DFT results

compound, symmetry, system, measured, theory, result
AlGaCu2Se4, "I-4, tetragonal", -, -, r2SCAN+rVV10, net moment 0.00 μB/atom
PtBr2, "C2/m, monoclinic", -, PtBr2 (phase not stated): formation enthalpy -82 kJ/mol (298 K), r2SCAN+rVV10, energy of formation -0.22 eV/atom
KTl2BSe3, P21/m, -, -, r2SCAN meta-GGA, net moment 0.00 μB/atom
pyrargyrite Ag3SbS3, -, -, density 5.76 g/cm³ (trigonal), GGA-PBE, density 5.41 g/cm³; energy above competing phases 2 meV/atom; cohesive energy 2.92 eV/atom
AuNaF4, "Pcca, orthorhombic", -, -, r2SCAN meta-GGA, computed band gap 2.57 eV
VRa2Si2O7Cl, "P4bm, tetragonal", -, -, r2SCAN+U, bulk modulus 95 GPa
InTi2B2, "P-6m2, hexagonal", -, -, GGA-PBE, bulk modulus 147 GPa
CoFe3ScLu, "R3m, rhombohedral", -, -, r2SCAN meta-GGA, largest atomic moment 2.62 μB; magnetisation 0.89 T; size of the spin polarisation at Fermi level 6 %; lead of parallel spins over the best other order 183 meV per magnetic atom
Rb3SbS2F4, "P3m1, trigonal", start: HSE06, -, derived from G₀W₀@HSE06, widening of HSE06's gap by G0W0 1.97 eV
Os3Ni2W, "Pm, monoclinic", -, -, GGA-PBE, density 17.94 g/cm³; energy above competing phases 26 meV/atom; cohesive energy 7.23 eV/atom; states at Fermi level 0.65 per eV per atom
TaFeSr2O6, "P4/mbm, tetragonal", -, TaFeSr2O6 (P21/c): volume 12.57 Å³/atom (diffraction), r2SCAN+U, volume 12.5 Å³/atom
C4O2S4, "P21/c, monoclinic", -, -, r2SCAN+D4, density 1.99 g/cm³; energy above competing phases 279 meV/atom
SrB2C2, "I4/mcm, tetragonal", NSP calculation, -, r2SCAN meta-GGA, energy of formation -0.37 eV/atom
LaTl, P4/mmm, -, LaTl (Pm-3m): volume 30.49 Å³/atom (diffraction), r2SCAN meta-GGA, volume 31.1 Å³/atom
CrGaSe3, "C2/m, monoclinic", -, -, GGA-PBE, density 5.34 g/cm³; energy above competing phases 83 meV/atom; cohesive energy 3.42 eV/atom
V2FePt3, C2/m, -, -, r2SCAN meta-GGA, density 14.47 g/cm³; energy above competing phases 29 meV/atom; cohesive energy 5.74 eV/atom; states at Fermi level 0.68 per eV per atom
VRb2Br6, "I4/mmm, tetragonal", -, -, r2SCAN+U+rVV10, energy of formation -1.40 eV/atom
Nb2SnC MAX phase, P63/mmc, -, -, r2SCAN meta-GGA, energy of formation -0.48 eV/atom
PtCs2C2, "P-3m1, trigonal", -, volume 28.71 Å³/atom (diffraction), GGA-PBE, volume 30.1 Å³/atom
CoTiP, "Pnma, orthorhombic", -, -, GGA-PBE, volume 12.2 Å³/atom
Fe3AlO8H4, "Pm, monoclinic", -, -, r2SCAN+U, density 4.04 g/cm³; energy above competing phases 14 meV/atom
SnReF6, R-3, -, -, r2SCAN meta-GGA, density 6.66 g/cm³; energy above competing phases 71 meV/atom; cohesive energy 4.31 eV/atom
Pb3P2S8, P213, -, "density 4.788 g/cm³ (cubic, X-ray density)", r2SCAN+rVV10, density 4.78 g/cm³; energy above competing phases -10 meV/atom; cohesive energy 3.69 eV/atom
CeCs2F6, "Fm-3m, cubic", -, -, r2SCAN meta-GGA, bulk modulus 13 GPa